DFT results

Calculations on neutral H in an interstitial position in rutile GeO2 (space group #136) (periodic cell with 24 atoms) with LDA yield a theoretical widest gap near the Fermi level of 2.149 eV and a theoretical gap between filled and empty levels of 0.000 eV. As measured, undoped GeO2 (rutile, P42/mnm) has a band gap of 4.6 eV (single crystal, spectroscopic ellipsometry).